Calculated properties

Compound; Space group; Case; Functional; Remark; Result; experimental value
MgIn2SnN4; I-42m; on the lattice of MgIn2GeN4; M06-SX; -; calculated smallest direct gap 2.046 eV; -
TiSTe; P3m1; on the lattice of HfSTe; r2SCAN+D3(BJ); -; calculated smallest direct gap 0.291 eV; -
Cu₃TaS₃Te; R3m; +2% uniaxial strain along [1-100], other dimensions held; MACE-MPA-0 (machine-learned potential); -; "energy relative to the unstrained cell 1.707 meV/atom; uniaxial stress, positive in tension 1.182 GPa"; -
Ge₂MnTe₄; R3̄m; -; rev-vdW-DF2; -; formation energy -0.12 eV per atom; -
HfZrTaS₆; P3m1; on the lattice of HfZrTaSe6; r2SCAN+D3(BJ); -; density of states within about 0.2 eV of the Fermi level 0.304 states/eV per atom; -
FeCo2Ge4; C2/m; +2.4% biaxial strain in the (001) plane, other dimensions held; DFT (PBEsol); -; magnetic moment 0.12 μB per atom; -
CsKCa₂P₂; P4mm; -; DD-RSH-CAM; -; "onset of strong absorption (10 per μm) 3.431 eV; reflectance at 589 nm 16.84 %; refractive index at 589 nm 2.392; extinction coefficient at 589 nm 0.000; refractive index at 193 nm 1.277; extinction coefficient at 193 nm 1.732"; -
BaGe₃Te₄; Pm; -; PET-OMat-S (machine-learned potential); -; formation energy -0.47 eV per atom; -
HfV₂C₂; Immm; -; MS-B86bl; -; formation energy -0.69 eV per atom; -
In₅GaN₂As₄; Cm; -3% biaxial strain in the (010) plane; DFT (PBEsol); -; "energy relative to the unstrained cell 13.73 meV/atom; mean in-plane stress, positive in tension -3.222 GPa"; -
C11H12FAtN4O3; P1; -; HSE06+D3; -; electron effective mass 1.81 electron masses; -
Ir₃Fe; Cmcm; +1% biaxial strain in the (001) plane; r2SCAN meta-GGA; -; "density of states within about 0.4 eV of the Fermi level 0.856 states/eV per atom; largest spin moment on one atom 3.071 μB"; -
MnGeO₂; Cmc2₁; -2% biaxial strain in the (010) plane; LDA+U; -; largest spin moment on one atom 4.563 μB; -
Fe5Co6In; Immm; +1.6% biaxial strain in the (001) plane; HSE06 hybrid DFT; -; magnetic moment 2.08 μB per atom; -
Ag₃In₂Sn₃; R3̄m; -; r2SCAN+rVV10; -; formation energy 0.11 eV per atom; -
LiNbO3-type magnesium titanate; R3c; +1% biaxial strain in the (0001) plane; HSE06 hybrid DFT; -; "calculated smallest direct gap 5.352 eV; hole mass (harmonic mean over directions) 2.062 m_e; energy relative to the unstrained cell 2.531 meV/atom; mean in-plane stress, positive in tension 3.958 GPa"; unstrained MgTiO3 (R-3): band gap 3.7 eV (298 K)
Ge2Sn4Se5Te; P3m1; -; GW (G0W0 from HSE06); -; calculated smallest direct gap 0.490 eV; -
In₇Zn₅; Pmm2; -; r2SCAN+SOC; doubtful; density of states within about 0.4 eV of the Fermi level 0.360 states/eV per atom; -
C₆H₈N₂O₂; P2₁/c; at 4 GPa; r2SCAN+rVV10; -; volume 7.2 Å³ per atom; C6H8N2O2 (P21/c) at ambient pressure: volume 9.13 Å³/atom (100 K, diffraction)
SrCaMo₂O₈; I4̄; -; HSE06 hybrid DFT; doubtful: it includes the strain energy of another functional's geometry; formation energy -2.59 eV per atom; -
MgCdHg₂Te₄; P3m1; -; PET-OMat-S (machine-learned potential); -; "elastic constant C44 10.86 GPa; Poisson's ratio (Hill average) 0.328; longitudinal speed of sound in a polycrystal 2.860 km/s; transverse speed of sound in a polycrystal 1.448 km/s; elastic Debye temperature 146.1 K"; -
TiMoCo₆; P6̄m2; -; EAM (force field); -; volume 12.4 Å³ per atom; -
MgCu2SiS4; Pmn21; +0.5% biaxial strain in the (001) plane; HSE06 hybrid DFT; -; volume 19.0 Å³ per atom; unstrained MgCu2SiS4 (Pmn21): volume 18.83 Å³/atom (293 K, diffraction)
MnV2S6; C2/m; -; HSE06+D3(BJ); doubtful; magnetic moment 0.06 μB per atom; -
In₂F₃; C2/m; -; HSE06 hybrid DFT; doubtful: it includes the strain energy of another functional's geometry; formation energy -2.10 eV per atom; -
Mn₅Pt; Cmmm; +3.38% shear strain between [001] and [100]; DFT (PBEsol); doubtful: the result may have an error that comes from the set-up or the analysis; largest spin moment on one atom 2.517 μB; -
PtTi₄Al₅; P4/m; -; BLYP; -; density of states within about 0.2 eV of the Fermi level 0.610 states/eV per atom; -
PrPtPdAl; P6₃mc; on the lattice of PrPtPdIn; DFT (PBEsol); -; magnetic moment 0.55 μB per atom; -
C2N4O4S3; C2/c; -3% biaxial strain in the (001) plane, other dimensions held; r2SCAN+rVV10; -; "hole mass (harmonic mean over directions) 2.565 m_e; energy relative to the unstrained cell 3.302 meV/atom; mean in-plane stress, positive in tension -1.385 GPa"; -
HfPd; P4/nmm; +1.5% biaxial strain in the (110) plane; HSE06 hybrid DFT; doubtful; mean Fermi velocity 3.045 10⁵ m/s; -
C6Cl4S6Ru2; C2/m; at 2 GPa; HSE06 hybrid DFT; -; calculated smallest direct gap 2.961 eV; -
Cs₂ZrClBr₅; I4mm; -; DFT (PBEsol); doubtful; hole mass (harmonic mean over directions) 1.193 m_e; -